First-principles data

According to PBE, hexagonal AuCu (P-6m2) has a unit-cell parameter a of 2.859 Å, a length of lattice vector c of 4.334 Å, a density ρ of 14.10 g/cm^3, an avg. NN distance rNN of 2.724 Å and a shortest Au nearest-neighbor distance of 2.724 Å. Measurements on AuCu (tetra-auricupride, P4/mmm) find a density of 15.03 g/cm³.
At the PBEsol level, monoclinic Co3Ni3Sn4S4 (Cm) (+0.8% equibiaxial strain in (001)) shows a DOS near EF (about ±0.4 eV) of 0.640 states/eV per atom, an energy relative to the unstrained structure of 1.045 meV/atom and an average in-plane stress (tensile positive) of 1.339 GPa.
According to PBEsol, LuYAl2O6 (P4/mmm) has a density ρ of 6.970 g/cm^3, an avg. NN distance rNN of 1.983 Å, a unit-cell parameter a of 3.667 Å, a length of lattice vector c of 7.333 Å and an average Lu-site bond length (12 nearest neighbors) of 2.588 Å.
At the PBEsol level, cubic SrTiO3 (Pm-3m) (+1.5% [111] uniaxial strain) shows an effective mass of electrons of 0.55 m0. In the lab, SrTiO3 (Pm-3m) shows an electron mass of 1.8 mₑ (roughly, a density-of-states mass, at light doping, below 9 K, from the electronic specific heat, on Nb-doped single crystals).
At the PBEsol level, rhombohedral MgSn7O8 (R3m) (remark: doubtful: it includes the strain energy of another functional's geometry) shows an E_f of -1.2 eV per atom.
According to PET-OMAD-S+D3(BJ) (machine-learned potential), trigonal PbGeP2 (P3m1) (remark: doubtful: the cell is unstable against strain in DFT) has a single-crystal elastic constant C11 of 78.32 GPa, a single-crystal elastic constant C12 of 26.73 GPa, a single-crystal elastic constant C13 of 7.92 GPa, a single-crystal elastic constant C33 of 61.02 GPa and a single-crystal elastic constant C44 of -11.52 GPa.
According to PBEsol, trigonal Ag2MnN2 (P-3m1) has a DOS near EF (about ±0.2 eV) of 0.394 states/eV per atom, an electron spin polarization in an energy window around EF of 35.50 % and a highest spin moment of any atom of 2.204 μB.
According to PBE, orthorhombic HfZr2MoSi4 (Pmmm) (remark: doubtful: it includes the strain energy of another functional's geometry) has an E_f of -0.4 eV per atom.
According to PET-OMat-S (machine-learned potential), tetragonal TiSiC2 (P-4m2) has a single-crystal elastic constant C44 of 29.82 GPa, a Poisson's ratio νH in the Hill approximation of 0.368, a longitudinal wave speed cL in a polycrystal of 8.298 km/s, a speed of sound (shear waves, polycrystal) of 3.788 km/s and a Debye temperature (elastic) of 555.8 K.
At the PET-OMat-S (machine-learned potential) level, galena (PbS) (remark: without LO-TO splitting) shows a highest phonon wavenumber at q = 0 (without LO–TO splitting) of 41 cm⁻¹. Experiment gives it a highest zone-centre phonon of 65 cm⁻¹ (at 300 K).
According to PBEsol, trigonal Ta2VN3 (P3) has an average volume per atom of 11 Å3/atom.
According to r2SCAN, CdIn2SiO6 (P-6m2) has an average volume per atom of 13 Å3/atom.
According to GFN1-xTB (tight binding), rhombohedral Ga8P3NAs4 (R3m) has a VRH shear modulus G of 33.34 GPa, a Hill-averaged Young's modulus of 85.21 GPa, a single-crystal elastic constant C11 of 113.0 GPa, a single-crystal elastic constant C12 of 42.92 GPa, a single-crystal elastic constant C13 of 35.46 GPa and a single-crystal elastic constant C33 of 122.0 GPa.
At the PBE+D3(BJ) level, monoclinic CuGaBr4 (C2/m) (remark: doubtful) shows a hole conductivity effective mass (directional harmonic mean) of 1.519 m0.
At the r2SCANh level, YLaAl2O6 (P-3m1) shows a calculated band-gap energy of 4.8 eV.
At the HSE06 level, an atomically thin sheet of CrCl3 (in-plane strain: +3%, biaxial) shows a highest spin moment of any atom of 3.007 μB.